CsTb2Ag3Te5 (Cmcm): theory against experiment

Volume. Experiment gives 31.14 Å³/atom (293 K, diffraction). Calculations give 30.9 Å³/atom with r2SCAN+rVV10.